DFT results

When orthorhombic samarium chromite is calculated with HSE06+D3, the V/N is 11.0 Å^3/atom. As measured, SmCrO3 (Pm-3m) has a volume of 11.50 Å³/atom (diffraction). When orpiment (As2S3) (P21/c) is calculated with MS2, the V/N is 26.1 Å^3/atom. As measured, As2S3 (P21/c) has a volume of 23.14 Å³/atom (diffraction). We ran vdW-DF2 on AlB2-type holmium diboride and found that its V/N is 12.4 Å^3/atom. When it is measured, the volume is 11.85 Å³/atom (diffraction). When defect chalcopyrite CdGa2S4 (I-4) is calculated with r²SCANh, the V/N is 22.8 Å^3/atom. Experimentally, CdGa2S4 (I-4) has a volume of 22.37 Å³/atom (diffraction). When Bi3(TeO6)(BO3) (P63) is calculated with LAK, the V/N is 14.5 Å^3/atom. In the lab, it shows a volume of 13.97 Å³/atom (293 K, diffraction). We ran revPBE on hexagonal lithium iodate and found that its V/N is 15.6 Å^3/atom. Experiment gives it a volume of 13.44 Å³/atom (diffraction). We ran LDA on Heusler Pd2ZrAl (Fm-3m) and found that its V/N is 15.9 Å^3/atom. We ran PET-OMat (a learned potential that was trained on PBE), at its own relaxed structure and not DFT's on Mn5Si3-type Zr5Si3 (P63/mcm) and found that its V/N is 19.4 Å^3/atom. In the lab, it shows a volume of 18.71 Å³/atom (diffraction).